B3 BeS
functional: r²SCAN+D3(BJ)
density: 2.396 g cm⁻³
⟨d_NN⟩: 2.099 Å
a-axis length: 4.847 Å
smallest separation between any beryllium atom and another atom: 2.099 Å
experiment: density 2.36 g/cm³ (cubic, 298 K), a = 4.865 Å (sphalerite, 298 K)

NbWSiC3 (No. 156)
functional: rev-vdW-DF2
remark: without LO-TO splitting
highest-frequency Γ mode without LO–TO splitting: 733 cm^-1

ordered In0.75Al0.25P0.5Sb0.5 (No. 156)
functional: HSE
elastic modulus C44: 23.02 GPa
ν_H: 0.286
empirically predicted hardness H_V: 4.228 GPa
longitudinal sound speed in the polycrystalline material: 4.368 km/s
polycrystalline transverse sound velocity: 2.391 km/s
elastic Debye temperature θ_D: 259.3 K

HfTiMoZn (No. 216)
functional: r²SCAN+rVV10
mean density of states in a window of roughly ±0.2 eV centred on E_F: 0.877 states/eV per atom
Fermi-surface average of v_F: 3.361 10⁵ m/s

ordered Cd0.6Hg0.4S0.8Se0.2 (No. 160)
functional: SG4
formation energy from the elements: -0.38 eV atom⁻¹

Ru2IrAg (Pmmm)
functional: MACE-MPA-0 (machine-learned potential)
min. optical phonon freq. at Γ (imag. as negative): 91.10 cm^-1

MgAl2HfO6 (No. 146)
functional: DD-RSH-CAM
computed bandgap energy: 8.63 eV

Ca3Y2ScPt6 (C2)
functional: r²SCAN
density: 9.646 g cm⁻³
⟨d_NN⟩: 2.837 Å
a-axis length: 9.503 Å
b lattice parameter: 10.54 Å
length of lattice vector c: 5.776 Å
β angle of the conventional unit cell: 115.7 °

Au3Al (No. 187)
functional: GGA-PBEsol
basal-plane ρλ: 15.54 10⁻¹⁶ Ω m²
c-axis resistivity–mean free path product: 15.68 10⁻¹⁶ Ω m²

Ge3SnO6 (R-3)
functional: MACE-MPA-0 (machine-learned potential)
remark: without LO-TO splitting
highest-frequency Γ mode without LO–TO splitting: 669 cm^-1

InBiO4 (No. 65), -1.5% biaxial strain in the (001) plane
functional: HISS
computed bandgap energy: 2.10 eV

Ag3AuTeSe (R3)
functional: mBEEF
remark: doubtful: it includes the strain energy of another functional's geometry
energy relative to the composition-weighted average of Ag3AuSe2 and Ag3AuTe2 in their R32 forms: -8.517 meV/atom

ordered In0.8Al0.2As0.4Sb0.6 (No. 8)
functional: GAM
V/N: 33.7 A^3/atom

rock-salt YN (Fm-3m), +1.5% biaxial strain in the (001) plane
functional: PET-OMAD-S (machine-learned potential)
V/N: 14.6 A^3/atom
experiment: unstrained YN (Fm-3m): volume 14.50 Å³/atom (diffraction)

L12 NbRu3 (No. 221), -1.6% biaxial strain in the (111) plane
functional: GGA-PBEsol
min. optical phonon freq. at Γ (imag. as negative): 146.7 cm^-1

FeTaO4 (No. 119), -3.6% biaxial strain in the (001) plane, other dimensions held
functional: HSE
magnetic moment per atom: 0.00 μ_B/atom

anti-CdI2-type Ta2C
functional: rSCAN
remark: doubtful
Fermi-surface average of v_F: 4.509 10⁵ m/s

CsKBaMnBr6 (P3m1)
functional: SCAN+rVV10
effective mass of electrons: 1.26 m₀

TiPd2 (I4/mmm), +2% uniaxial strain along [100]
functional: HSE
mean density of states in a window of roughly ±0.2 eV centred on E_F: 0.380 states/eV per atom
Fermi-surface average of v_F: 4.588 10⁵ m/s
applied uniaxial stress (σ > 0 for tension): -1.973 GPa

Ru5Pt3 (No. 38)
functional: r²SCAN
V/N: 14.2 A^3/atom

CaLaRuCu (No. 38)
functional: HSE
V/N: 23.5 A^3/atom

ZnZrF6 (R-3)
functional: DD-r²SCANH+SOC
computed bandgap energy: 12.25 eV

K2CN2 (No. 12)
functional: SCAN
remark: doubtful: it includes the strain energy of another functional's geometry
formation energy from the elements: -0.61 eV atom⁻¹

2H-WSe2, at 4.5 GPa
functional: r²SCAN+D3(BJ)
a-axis length: 3.256 Å
length of lattice vector c: 12.48 Å
density: 9.906 g cm⁻³
⟨d_NN⟩: 2.515 Å
shortest Se nearest-neighbour distance: 2.515 Å
maximum distance from Se to its first-shell neighbors: 2.515 Å
experiment: WSe2 (2H, P63/mmc) at ambient pressure: a = 3.282, c = 12.937 Å; WSe2 (hexagonal, P63/mmc) at ambient pressure: density 9.2 g/cm³ (298 K)

Cu7Si (No. 225), -0.5% uniaxial strain along [110]
functional: HSE
min. optical phonon freq. at Γ (imag. as negative): 80.45 cm^-1

Ga2GeSe (No. 122), at 2 GPa
functional: PBEsol+D3(BJ)
V/N: 22.3 A^3/atom

Cs2NiF5 (P4/mmm)
functional: GGA-PBEsol
bulk modulus B: 26 GPa

CaCu4P2 (No. 166)
functional: r²SCAN
V/N: 14.7 A^3/atom

InGa6P7 (No. 44)
functional: DFT-LDA
formation energy from the elements: -0.39 eV atom⁻¹

Sn2Pb3Se6 (C2)
functional: WC
computed bandgap energy: 0.00 eV

AgBiOSe (P4/nmm), -1.5% biaxial strain in the (110) plane
functional: HSE
V/N: 18.6 A^3/atom

SrTiN2 (No. 166)
functional: GGA-PBEsol
mean density of states in a window of roughly ±0.2 eV centred on E_F: 0.059 states/eV per atom
polycrystalline shear modulus in the Voigt-Reuss-Hill approximation: 120.0 GPa
Young's modulus (Voigt–Reuss–Hill average): 292.4 GPa
elastic modulus C11: 310.8 GPa
elastic modulus C12: 95.91 GPa
elastic modulus C13: 85.62 GPa